First-principles data

[DFT (PBEsol)] Ga4SiGe3O14 in R-3m (remark: without LO-TO splitting): maximum zone-center phonon frequency (no LO-TO splitting) = 955 1/cm
[DFT (PBEsol)] Pb4SnTe5 in Immm: volume per atom = 33 Å3/atom
[DFT (PBEsol)] AgGaGeSe4 in I-4: enthalpy of formation = -0.4 eV atom⁻¹
[DFT (PBEsol)] trigonal barium disilicide, -2.25% biaxial strain in the (11-20) plane: electron MFP at 300 K = 6.863 nm
[vdW-DF-cx] InCrO2 in R-3m: magnetization M = 0.7 μB per atom
[DD-r2SCANH] ZrSSe in P21/m: calculated lowest direct bandgap = 1.644 eV
[DFT-LDA] VRh in Pmma: volume per atom = 13 Å3/atom; vs experiment: VRh (P4/mmm): volume = 13.58 Å³/atom (diffraction)
[mBEEF] B5N3As2 in Imm2: volume per atom = 9 Å3/atom
[r2SCAN meta-GGA] Ga2AlBi3 in Pmm2, on the lattice of Ga2AlSb3: average DOS within approximately ±0.4 eV of the Fermi level = 0.044 states/eV per atom
[DFT (PBEsol)] BaAgAl2Si in Imm2, on the lattice of BaMgAl2Si: electrical resistivity at 300 K = 29 μΩ·cm
[DFT (PBEsol)] CrGeS2 in R-3m (remark: not the ground state): C12 = 45.55 GPa, C13 = 48.53 GPa, C33 = 162.8 GPa, C44 = 11.65 GPa, max. atomic spin moment m_s = 2.496 μB, Poisson's ratio (Voigt–Reuss–Hill average) = 0.367
[MACE-MPA-0 (machine-learned potential)] Hf2As3S in P4mm: frequency of the lowest Γ-point optical mode (negative values denote imaginary frequencies) = 61.34 1/cm
[PET-OMAD-S (machine-learned potential)] Ag2CO3 in P21/m, at 4 GPa: volume per atom = 11 Å3/atom; vs experiment: Ag2CO3 (P21/m) at ambient pressure: volume = 12.57 Å³/atom (diffraction)
[SevenNet-0 (machine-learned potential)] Sc9Hf2Zr in Immm, -1.5% uniaxial strain along [010]: frequency of the lowest Γ-point optical mode (negative values denote imaginary frequencies) = 47.65 1/cm
[TM] Ca6PtAg in Amm2, +2.25% uniaxial strain along [010]: average DOS within approximately ±0.2 eV of the Fermi level = 0.737 states/eV per atom
[HSE06 hybrid DFT] NbMo2Al9 in Fmmm (remark: doubtful: the cell and its end members may not have kept one structure): energy relative to the composition-weighted average of NbAl3 and MoAl3 in their I4/mmm forms = -8.180 meV/atom
[vdW-DF2] InAlS3 in R3m, +2.25% biaxial strain in the (0001) plane: volume per atom = 25 Å3/atom
[vdW-DF] NaAlO2 in I-42d: frequency of the lowest Γ-point optical mode (negative values denote imaginary frequencies) = 145.2 1/cm
[DFT (PBEsol)] La6Te4SO in C2/m: frequency of the lowest Γ-point optical mode (negative values denote imaginary frequencies) = 50.37 1/cm
[DFT (PBEsol)] BaRuIn3 in Pm-3m: enthalpy of formation = -0.3 eV atom⁻¹
[DFT (PBEsol)] Mg2SnO4 (magnesium orthostannate) in Cmc21, at 5 GPa: volume per atom = 10 Å3/atom
[PET-MAD-S 1.6 (machine-learned potential)] Pd6AgAu3Sb2 in Cm: bulk modulus K = 126 GPa
[r2SCAN meta-GGA] AgLaZnIn2 in I4mm, on the lattice of MgLaZnIn2: phonon-induced electrical resistivity parallel to the basal plane at 300 K = 21.31 μΩ·cm, phonon-limited resistivity along the c axis at 300 K = 34.89 μΩ·cm, λ_ep = 0.506, electron MFP at 300 K = 6.389 nm
[r2SCAN meta-GGA] Gd2YAg2Al in I4mm: volume per atom = 24 Å3/atom
[DFT (PBEsol)] Pb3ZnS2Se2 in R3m: volume per atom = 24 Å3/atom
[DFT-LDA] Ca2N2S in C2/c, -0.8% uniaxial strain along [010]: average DOS within approximately ±0.2 eV of the Fermi level = 0.493 states/eV per atom
[SevenNet-l3i5 (machine-learned potential)] TaNi2B2 in I4/mmm (remark: without LO-TO splitting): maximum zone-center phonon frequency (no LO-TO splitting) = 815 1/cm
[rev-vdW-DF2] 3R-MoSSe in R3m: volume per atom = 19 Å3/atom
[HSE06 hybrid DFT] zinc-blende boron phosphide in F-43m, -1.2% biaxial strain in the (111) plane: calculated bandgap = 2.0 eV; vs experiment: unstrained BP (F-43m): band gap = 2.0 eV (298 K)
[DFT (PBEsol)] ScAsS3 in R3c: conduction-band effective mass = 0.86 m_e
[r2SCAN meta-GGA] HfZr2GeC4 in P3m1: calculated lowest direct bandgap = 1.244 eV
[r2SCAN meta-GGA] TiIr in Cmmm, +0.75% biaxial strain in the (001) plane: average DOS within approximately ±0.2 eV of the Fermi level = 0.649 states/eV per atom, mean Fermi speed = 3.664 10⁵ m/s, E_strain = 2.560 meV/atom, ⟨σ_∥⟩ (tension positive) = 3.579 GPa